DFT results

Crystal	Space group	System	Functional	Remark	Result	experimental value
Si	Ia-3	-0.5% biaxial strain in the (111) plane	PBEsol	-	calculated energy gap 0.0 eV	unstrained Si (Ia-3): band gap 0.03 eV (far-infrared transmission)
orthorhombic gallium	Cmcm	-	HSE06	-	mean atomic volume 19 Å^3/atom	volume 18.68 Å³/atom (257 K, diffraction)
YCo4Ga	F-43m	-3% uniaxial strain along [001]	HSE06	-	N(E) within ~0.2 eV of EF 0.343 states/eV per atom; spin polarisation of the electronic states near the Fermi level 16.79 %; largest on-site spin moment 2.044 μ_B; E_strained − E_unstrained 1.786 meV/atom; uniaxial stress (tension positive) -0.965 GPa	unstrained YCo4Ga (alloy, P6/mmm): ordered moment 1.6 μB (for Co, 2 K, powder neutron diffraction)
tetragonal Ti2TaVGe2	P-4m2	-	PBEsol	doubtful: the cell is unstable against strain in DFT	C11 186.3 GPa; C12 202.0 GPa; C13 88.85 GPa; C33 338.9 GPa; C44 75.87 GPa	-
tetragonal SrAuZnGa2	I-4m2	-	GAM	-	formation energy from the elements -0.2 eV per atom	-
tetragonal Rb2ZnGeSe4	I-42m	-3% biaxial strain in the (100) plane	r2SCAN	-	mean atomic volume 27 Å^3/atom	-
rhombohedral Ba2LaTaO6	R-3	-1% biaxial strain in the (0001) plane	HSE06	-	calculated energy gap 4.9 eV	-
tetragonal Sn2TiO4	P42/mbc	-	r2SCAN	without LO-TO splitting	ω_max(Γ) 653 cm^-1	-
tetragonal NaCuGaBO4	I-4	on the lattice of CuAgGaBO4	r2SCAN	-	lowest optical-branch frequency at the BZ center (negative for an imaginary mode) 51.73 cm^-1	-
NiAs-type titanium(II) sulfide	-	-	HSE03	-	mean atomic volume 14 Å^3/atom	volume 15.18 Å³/atom (diffraction)
CaPbMo2O8	I-4	-	r2SCAN	-	hole effective mass (harmonic mean over directions) 1.887 m_e; highest phonon frequency at q = 0 for the cell used in the calculation 890.9 cm^-1; PbMoO4–CaMoO4 mixing energy (I41/a endmembers as reference) 10.80 meV/atom	-
orthorhombic LiGaSi2O6	C222	on the lattice of LiAlSi2O6	SCAN+rVV10	-	calculated direct gap Eg,dir 5.337 eV	-
orthorhombic CdZn2STe2	C222	-	rSCAN	-	calculated direct gap Eg,dir 0.438 eV	-
trigonal Cd8S7O	P3m1	-	PBEsol	-	ρ 5.015 g/cm3; average nearest-neighbor distance 2.419 angstrom; lattice constant a 8.128 angstrom; unit-cell parameter c 6.596 angstrom; average bond length from S to its 4 closest atoms 2.524 angstrom; average bond length from O to its 4 closest atoms 2.241 angstrom	-
BaPtZnIn	R3m	-	LDA	-	formation energy from the elements -0.6 eV per atom	-
A15 Ti3Hg	Pm-3n	-	HSE06	without LO-TO splitting	ω_max(Γ) 352 cm^-1	-
monoclinic Cd3Hg3Se2S4	Cm	-	PBEsol	-	lowest optical-branch frequency at the BZ center (negative for an imaginary mode) 25.76 cm^-1	-
KMg4Sb3	R-3m	-	PBEsol	without LO-TO splitting	ω_max(Γ) 303 cm^-1	-
Ti2CoSi	F-43m	on the lattice of Ti2CoGa	r2SCAN	-	calculated energy gap 0.4 eV	-
cubic BaAg5	F-43m	-	BLYP	-	lowest optical-branch frequency at the BZ center (negative for an imaginary mode) 42.92 cm^-1	-
tetragonal WPd3	I4/mmm	+2% uniaxial strain along [110], other dimensions held	HISS	-	calculated energy gap 0.0 eV	-
BaScCu2Si2	P-3m1	-	PBEsol	-	calculated energy gap 0.0 eV	-
trigonal AgZn2	P-3m1	-	AM05	-	mean atomic volume 15 Å^3/atom	-
trigonal Zr3S2Se4	P-3m1	on the lattice of Pt3S2Se4	r2SCAN	-	N(E) within ~0.2 eV of EF 0.143 states/eV per atom	-
hexagonal ScCo3B2	P6/mmm	+2% uniaxial strain along [11-20]	TM	-	N(E) within ~0.2 eV of EF 0.535 states/eV per atom; E_strained − E_unstrained 3.647 meV/atom; uniaxial stress (tension positive) 5.746 GPa	-
orthorhombic zirconium germanate	Cmmm	-0.75% biaxial strain in the (010) plane	r2SCAN	-	longest O bond length in the first coordination shell 2.121 angstrom; perpendicular strain ε⊥ along the (010) normal 0.156 %	-
rhombohedral Pb2SeTe	R-3m	-	PBEsol	-	mean atomic volume 31 Å^3/atom	-
SrCu2O2	I41/amd	-	PET-OMat-S (machine-learned potential)	-	mean atomic volume 15 Å^3/atom	-
Ca3SnTe4	I-42m	-	HSE06	-	formation energy from the elements -1.2 eV per atom	-
hexagonal Sc3IrRh2Ga3	P-62m	-	LDA	-	calculated energy gap 0.0 eV	-
trigonal HfTi2SiC4	P3m1	-	r2SCAN	-	calculated direct gap Eg,dir 1.145 eV	-
tetragonal zinc tin phosphide	P-4m2	+2% biaxial strain in the (001) plane, other dimensions held	MS2	-	calculated energy gap 0.8 eV	ZnSnP2 (chalcopyrite, I-42d): band gap 1.45 eV (300 K, direct, undoped)